1. SbSe2 (space group C2/m), on the lattice of AsSe2: r2SCAN+D3(BJ) (remark: doubtful: the cell's symmetry or starting geometry may have kept it from a lower structure) hole effective mass (harmonic mean over directions) 0.264 m_0
2. ordered KTa$_{0.5}$Nb$_{0.5}$O$_3$ (space group Cm, No. 8), -1% axial strain in the [001] direction: r2SCAN meta-GGA m$_e$* 0.49 m_0
3. Au$_7$Ir (space group Fm$\bar{3}$m, No. 225): r2SCAN meta-GGA volume 17.1 Å³/atom
4. rhombohedral lanthanum cobaltate, +0.5% isotropic strain within the (0001) plane: DFT (PBEsol) volume 10.9 Å³/atom; vs measured: unstrained LaCoO3 (Pm-3m): volume 11.15 Å³/atom (diffraction)
5. Rh$_3$Te$_2$ (space group R32, No. 155): DFT-LDA volume 19.5 Å³/atom; vs measured: Rh3Te2 (Cmcm): volume 17.70 Å³/atom (diffraction)
6. Ru2AgCu5 (space group P3m1): vdW-DF3-opt2 calculated bandgap 0.00 eV
7. Co2Cu7Sn3 (space group P3m1): DFT-LDA net spin moment 0.04 Bohr magnetons per atom
8. C$_6$N$_6$O$_3$ (space group P2$_1$/c, No. 14), at a pressure of 6 GPa: HSE06+D3(BJ) (remark: without LO-TO splitting) maximum zone-center phonon frequency (no LO-TO splitting) 2417 1/cm
9. TaTi$_3$C$_3$ (space group Cmcm, No. 63): r2SCAN meta-GGA Debye temperature derived from elastic moduli 648.5 K
10. Co$_3$ScB$_2$ (space group P6/mmm, No. 191): PET-OMat-S (machine-learned potential) volume 10.2 Å³/atom; vs measured: volume 10.27 Å³/atom (diffraction)
11. Ni$_5$Pr (space group P6/mmm, No. 191), +2.4% isotropic strain within the (0001) plane: MGGAC (remark: doubtful) electron spin polarization in an energy window around E$_F$ -43.28 %, maximum site-projected spin moment 1.851 Bohr magnetons
12. TiRhCoCd (space group F-43m): HISS mean density of states in a window of roughly ±0.4 eV centred on E$_F$ 0.158 states/eV per atom